Computed values

PBEsol+DMFT predicts that Ta$_{2}$NbC$_{3}$ (#129) has a largest persistent d-electron local moment in the paramagnet of 0.076 μB, a max. instantaneous d moment of 1.657 μB and a quasiparticle mass enhancement of 1.023.

PBEsol predicts that ZrSi$_{2}$ (#11) has a near-Fermi-level density of states (DOS, window half-width ≈ 0.4 eV) of 0.274 states/eV per atom.

r2SCAN predicts that B3AlN3As (Cm) has an average volume per atom of 8.8 Å3/atom.

HSE06 gives ZnCd4Se5 (I-4) (remark: without LO-TO splitting) a maximum zone-center phonon frequency (no LO-TO splitting) of 198 1/cm.

SevenNet-0 (machine-learned potential) gives Fe$_{7}$Co (#229) a formation energy from the elements of -0.10 eV atom⁻¹.

HSE06 predicts that rutile GeO2 (P42/mnm) (+3% shear strain between [001] and [110]) (remark: without LO-TO splitting) has a maximum zone-center phonon frequency (no LO-TO splitting) of 867 1/cm. In the lab, unstrained GeO2 (rutile-type, P42/mnm) shows a highest zone-centre phonon of 873 cm⁻¹ (300 K, micro-Raman spectroscopy).

r2SCAN predicts that B$_{2}$Al$_{4}$N$_{5}$P (#156) has a lowest zone-centre optic mode frequency (negative when imaginary) of 44.56 1/cm.

LDA predicts that LiTaO2 (P63/mmc) has a formation energy from the elements of -2.73 eV atom⁻¹.

rev-vdW-DF2 predicts that LaSc$_{2}$AlN$_{4}$ (#160) has a near-Fermi-level density of states (DOS, window half-width ≈ 0.2 eV) of 0.056 states/eV per atom.

r2SCAN predicts that NaAuPbSe$_{2}$ (#13) has an ε(0) of 17.4.

r2SCAN gives Li$_{2}$In$_{2}$SeS$_{3}$ (#5) a crystallographic density D$_{x}$ of 3.674 g/cm³, a mean nearest-neighbour distance of 2.463 angstrom, a unit cell dimension a of 12.72 angstrom, a b-axis length of 5.746 angstrom, a c-axis length of 5.808 angstrom and a ∠(a, c) of the conventional cell of 116.9 deg.

AM05 predicts that MoPt$_{5}$ (#189) (remark: doubtful: it includes the strain energy of another functional's geometry) has a formation energy from the elements of -0.18 eV atom⁻¹.

TASK gives LiBeP (#216) a calculated minimum vertical band gap of 3.763 eV.

r2SCAN predicts that Re$_{5}$Ga (#65) ((100)-plane biaxial strain: -3%) has a lowest zone-centre optic mode frequency (negative when imaginary) of 92.92 1/cm.

PBEsol predicts that NiIr2 (P-3m1) has a near-Fermi-level density of states (DOS, window half-width ≈ 0.2 eV) of 1.303 states/eV per atom, an average electron speed at the Fermi level of 3.899 10⁵ m/s, a max. atomic spin moment m$_{s}$ of 0.081 μB, an orientationally averaged unscreened plasma frequency of 7.588 eV, an intraband plasma frequency ω$_{p}$ (E ∥ ab) of 7.870 eV and a Drude plasma energy ħω_p along the c axis of 6.991 eV.

r2SCAN predicts that Ca$_{3}$MgC$_{8}$ (#71) has an average volume per atom of 16.1 Å3/atom.

MACE-MPA-0 (machine-learned potential) gives Hf$_{2}$As$_{3}$S (#99) an elastic modulus C$_{44}$ of 56.83 GPa, a Hill-averaged Poisson ratio of 0.293, a v$_{L}$ (polycrystal) of 4.581 km/s, a S-wave velocity of the polycrystalline material of 2.478 km/s and a Debye temperature from elastic wave velocities of 310.5 K.

PBEsol gives Ca$_{2}$IrNiO$_{6}$ (#87) a lowest zone-centre optic mode frequency (negative when imaginary) of -124.0 1/cm.

PET-OMAD-S (machine-learned potential) predicts that Zn2Sn2SbP3 (C2) has a bulk modulus K of 62 GPa.

MS2 gives ZrAl3-type Pd$_{3}$In ((100)-plane biaxial strain: +2%) an energy relative to the unstrained structure of 6.147 meV per atom and a mean biaxial stress (tension positive) of 3.279 GPa.

HSE06 predicts that Nb6IrPd (I4/mmm) has a formation energy from the elements of -0.26 eV atom⁻¹.

r²SCAN+D3(BJ) gives Bi$_{3}$SbTe$_{4}$Br$_{4}$ (#8) a Sb–neighbour distance averaged over the 6 closest atoms of 3.060 angstrom and a Bi–neighbour distance averaged over the 6 closest atoms of 3.049 angstrom.

r2SCAN predicts that PdNi$_{2}$AgSn$_{2}$ (#65) has a near-Fermi-level density of states (DOS, window half-width ≈ 0.4 eV) of 0.470 states/eV per atom.

r2SCAN gives Ga3P2Sb (I-4m2) (+1.6% biaxial strain in the (001) plane) a strain perpendicular to the (001) plane of -1.397 %.

SCAN+rVV10 predicts that Ba$_{2}$LaSbO$_{6}$ (#225) (in the unit cell of Ba$_{2}$YSbO$_{6}$) has a calculated minimum vertical band gap of 5.074 eV.

PBEsol+SOC predicts that WRuCoNi (#47) has a net spin moment of 0.18 Bohr magnetons per atom.

r²SCAN+D4 predicts that BiLi₂RbBr₆ (R3̄, rhombohedral) (remark: doubtful: it includes the strain energy of another functional's geometry) has a formation energy from the elements of -1.59 eV atom⁻¹.

r²SCAN+rVV10 predicts that Ni2AgIn3 (Cmmm) has a formation energy from the elements of -0.13 eV atom⁻¹.

MACE-MPA-0 (machine-learned potential) gives Sr$_{2}$LaRu$_{3}$O$_{9}$ (#164) a frequency of the highest optical mode at Γ in the computed cell of 646.5 1/cm.

r2SCAN predicts that AlIn$_{3}$P$_{4}$ (#215) (uniaxial strain ∥ [111]: -1%) has a calculated band-gap energy of 1.67 eV. In experiments on AlIn3P4 (alloy, P63mc), the band gap is 2.05 eV (nanostructure, 300 K, cathodoluminescence).

r2SCAN gives Ba$_{3}$ZnO$_{4}$ (#65) a hole conductivity effective mass (directional harmonic mean) of 0.855 mₑ and a frequency of the highest optical mode at Γ in the computed cell of 462.8 1/cm.

r2SCAN gives LiInSSe (#24) a maximum distance from Se to its first-shell neighbors of 2.584 angstrom.